Calculated properties

According to evGW0@PBEsol, BaPd2S4 (P21/m) (-0.8% isotropic strain within the (001) plane) has a computed lowest direct bandgap of 1.704 eV.
At the HSE06+D3 level, HgBrI (Cmc21) shows a computed lowest direct bandgap of 3.359 eV and a median of the optical transition energies of 6.734 eV. Experiment gives HgBrI (alloy, Cmc21) a band gap of 2.7 eV (approximate absorption edge from UV-vis diffuse reflectance).
According to HSE06 hybrid DFT, tetragonal CaTiO3 (I4/mcm) (-1.5% uniaxial strain along [001]) has a computed lowest direct bandgap of 3.832 eV, a directionally averaged hole effective mass (harmonic mean) of 1.718 m_0, a strain energy Es of 2.803 meV atom⁻¹ and an axial stress under uniaxial loading (tensile positive) of -5.191 GPa. Measurements on unstrained CaTiO3 (orthorhombic perovskite, Pnma) find a smallest direct gap of 3.5 eV (Gamma-Gamma, approximate).
At the HSE06 hybrid DFT level, LuAgMo2O8 (P-3m1) shows a computed lowest direct bandgap of 5.082 eV. Measurements on LuAgMo2O8 (scheelite-type, I41/a) find a band gap of 3.08 eV.
According to HSE06 hybrid DFT, Mg2Zn3Se2O3 (P1) has a computed lowest direct bandgap of 2.240 eV and a directionally averaged hole effective mass (harmonic mean) of 2.086 m_0.
At the evGW@r2SCAN level, xenon tetrafluoride (XeF4) (I4/m) (8 GPa) shows a computed lowest direct bandgap of 7.700 eV.
At the evGW0@r2SCAN level, InSiO3 (P-31m) (-3% axial strain in the [1-100] direction) shows a computed lowest direct bandgap of 4.737 eV.
At the r2SCAN-L level, C40H24S2 (P-1) shows a computed lowest direct bandgap of 0.841 eV. When C40H24S2 (P-1) is measured, the optical gap is 1.81 eV (film, UV-vis absorption onset).
At the M06-HF level, ordered Sn0.25Si0.75SbS (P1) (lattice fixed to that of SnSi3As4S4) shows a computed lowest direct bandgap of 4.790 eV.
According to HSE06 hybrid DFT, Sc4In3N7 (I4/mmm) has a computed lowest direct bandgap of 1.672 eV and a median of the optical transition energies of 6.340 eV.
At the DFT-LDA level, Ag3NbS3Se (R3m) shows a computed lowest direct bandgap of 1.889 eV.
At the HSE06+D3 level, β-KrF2 (P42/mnm) (at 2 GPa) shows a computed lowest direct bandgap of 5.312 eV and a directionally averaged hole effective mass (harmonic mean) of 1.857 m_0.
At the HISS level, YCuHf2N4 (Cmcm) shows a computed lowest direct bandgap of 1.531 eV.
At the DFT-LDA level, In2B2Al3P7 (R3m) (on the lattice of In2B2Al3As7) (remark: doubtful: the gap is so narrow that the bands may be crossed or inverted) shows a computed lowest direct bandgap of 0.090 eV.
At the evGW@r2SCAN level, Ge2S3H2 (R-3) (+0.75% isotropic strain within the (0001) plane) shows a computed lowest direct bandgap of 5.369 eV.
At the HSE06 hybrid DFT level, Pb5GeSe3S3 (P4/mmm) shows a computed lowest direct bandgap of 0.689 eV and a directionally averaged hole effective mass (harmonic mean) of 0.141 m_0.
At the PBE0@PBE level, rutile GeO2 (P42/mnm) shows a computed lowest direct bandgap of 4.179 eV. As measured, GeO2 (P42/mnm) has a band gap of 4.6 eV (rutile, single crystal, spectroscopic ellipsometry).
According to GGA-PBEsol, Ca3V2O8 (C2/m) (-2.25% uniaxial strain along [010], other dimensions held) has a computed lowest direct bandgap of 3.622 eV. Experiment gives unstrained Ca3V2O8 (R3c) an optical gap of 3.5 eV (fundamental absorption boundary, optical absorption).
At the WC level, WO3 (Pbcn) (+3.6% uniaxial strain along [001]) shows a computed lowest direct bandgap of 1.385 eV. Measurements on unstrained WO3 (P21/c) find a smallest direct gap of 3.5 eV (direct optical gap, photoelectrochemical).
At the HSE06 hybrid DFT level, CuC2N3 (Pnma) (at 12 GPa) shows a computed lowest direct bandgap of 3.465 eV.
At the r2SCAN0 level, γ-Si3N4 (Fd-3m) (+1.6% uniaxial strain along [110]) shows a computed lowest direct bandgap of 5.638 eV. In the lab, unstrained Si3N4 (c (cubic), Fd-3m) shows a band gap of 4.8 eV.
At the evGW0@PBEsol level, Tl6WO12 (R-3) shows a computed lowest direct bandgap of 0.722 eV.
According to HSE06 hybrid DFT, CZTS (Cu2ZnSnS4) (Pmn21) (8 GPa) has a computed lowest direct bandgap of 1.644 eV and a median of the optical transition energies of 6.910 eV.
According to DD-RSH-CAM, C2H8FN4O4P (Cc) has a computed lowest direct bandgap of 9.659 eV.